lacunar spinel GaNb₄S₈ by HSEsol → lattice parameter along the a axis 9.893 Å [experiment: a = 9.987 Å (50 K, diffraction)]
PbBrF (P4/nmm) by PBE, Reuss's bound, as under hydrostatic pressure → bulk modulus K 3 GPa
YGa2 (P6/mmm) by r²SCAN+rVV10 → volume per atom 21 Å^3/atom [experiment: volume = 21.10 Å³/atom (diffraction)]
calcite-type CdCO₃ by rev-vdW-DF2 → volume per atom 12 Å^3/atom [experiment: volume = 11.39 Å³/atom (diffraction)]
CdCl2-type FeCl₂ by r²SCANh → calculated Eg 2.5 eV
cubic CaTiO₃ (Pm3̄m) by r²SCAN+D3 → calculated Eg 2.3 eV [experiment: CaTiO3 (Pnma): band gap = 3.4 eV (ceramic, approximate)]
ilmenite NiTiO₃ (R3̄) by r²SCAN0 (remark: in its own antiferromagnetic order) → magnetic moment 0.0 Bohr magnetons per atom [experiment: saturation moment per atom = 0.446 μB (in a saturating field, 1.5 K, pulsed-field magnetisation)]
filled skutterudite EuOs₄Sb₁₂ by r²SCAN, corrected for spin-orbit coupling → E_f -0.2 eV atom⁻¹
CaTiSiO₅ (C2/c) by GGA-PBE → orientation-averaged shear modulus G 71.1 GPa, Young's modulus of a randomly oriented polycrystal 178 GPa, polycrystalline Poisson's ratio ν 0.254, elastic stiffness constant C11 173 GPa, elastic stiffness constant C12 73.4 GPa, elastic stiffness constant C13 58.6 GPa
chalcopyrite CuAlS2 (I-42d) by r²SCAN+D4 → elastic stiffness constant C33 126 GPa, elastic stiffness constant C44 52.9 GPa, elastic stiffness constant C66 52.3 GPa
monticellite (CaMgSiO4) (Pnma) by r²SCAN+D4 → volume per atom 12 Å^3/atom [experiment: volume = 12.24 Å³/atom (diffraction)]
In(OH)₃ (R3̄) by MS2 → calculated Eg (direct) 3.13 eV [experiment: In(OH)3 (Im-3): band gap = 5.17 eV]
CoF₂ (P4₂/mnm) by optB86b-vdW → m_spin(Co) 2.50 Bohr magnetons [experiment: ordered moment = 2.57 μB (rutile, powder, for Co, neutron diffraction)]
scheelite-type NaIO₄ (I4₁/a) by revPBE → static relative permittivity 14 [experiment: static permittivity = 6.3 (scheelite structure, polycrystal, 298 K)]
PrNi₅ (P6/mmm) by HSEsol (remark: 4f moments left out) → m_spin(Ni) 0.66 Bohr magnetons
YBCO (Ba2YCu3O7) by GGA-PBEsol (remark: without LO-TO splitting) → ω_max(Γ) 578 1/cm
O'3-NaNiO₂ (C2/m) by r²SCAN+rVV10 → cohesion energy 4.38 eV atom⁻¹
CrAs (Pnma) by vdW-DF2 (remark: in its own antiferromagnetic order) → magnetic moment 0.0 Bohr magnetons per atom [experiment: CrAs (zincblende, F-43m): saturation moment per atom = 1.5 μB (film, 300 K, epitaxial on GaAs(001), field in plane, SQUID magnetometry)]
FeOCl (Pmmn) by r²SCANh → bulk modulus K 32 GPa [experiment: bulk modulus = 45 GPa (FeOCl type, 6 K, XRD equation of state)]
CuN3 (I41/a) by BEEF-vdW → E_f 0.6 eV atom⁻¹ [experiment: formation enthalpy = 280.3 kJ/mol, or 0.7263 eV/atom (298.15 K)]
YCd₄O(BO₃)₃ (Cm) by PBE0 → volume per atom 12 Å^3/atom [experiment: volume = 11.94 Å³/atom (293 K, diffraction)]
B1 BaO by PBE0 → volume per atom 21 Å^3/atom
wurtzite AlN (P6₃mc) by vdW-DF2 → bulk modulus K 181 GPa [experiment: bulk modulus = 207.9 GPa (wurtzite)]
orthorhombic Cr₃C₂ by BLYP → E_f 0.0 eV atom⁻¹ [experiment: formation enthalpy = -21.008 kcal/mol (298 K)]
rocksalt RbF by HSE → optical permittivity ε_opt 1.97 [experiment: electronic permittivity = 1.9 (table mostly at 300 K)]
kagome-staircase Ni₃V₂O₈ by vdW-DF-cx → lattice parameter along the a axis 5.832 Å, cell length b 11.347 Å, c lattice constant 8.144 Å [experiment: a = 5.932, b = 11.385, c = 8.239 Å (299 K, diffraction, on the paper's own axes)]
rock-salt LiCl (Fm-3m), on the r2SCAN structure by B3LYP → calculated Eg 8.2 eV [experiment: band gap = 9.4 eV (rock salt, mostly low-temperature values)]
Cs2Hg3I8 (Cm) by HSE (remark: it relaxed far from the starting structure) → E_f -0.8 eV atom⁻¹
Zn₂PN₃ (Cmc2₁) by r²SCAN → E_f -0.5 eV atom⁻¹
rocksalt HfN by MS2 → bulk modulus K 296 GPa [experiment: bulk modulus = 306 GPa (rock salt, from single-crystal elastic constants)]
MnNb2O6 (Pbcn) by GGA-PBE → m_spin(Mn) 4.00 Bohr magnetons
cubic BaSnO₃, on the r2SCAN+rVV10 structure by r²SCAN (remark: of the electrons alone, at long wavelengths) → refractive index n 2.08, linear birefringence 0.000 [experiment: refractive index = 2.35 (single crystal, at 355 nm, melt-grown, ellipsometry)]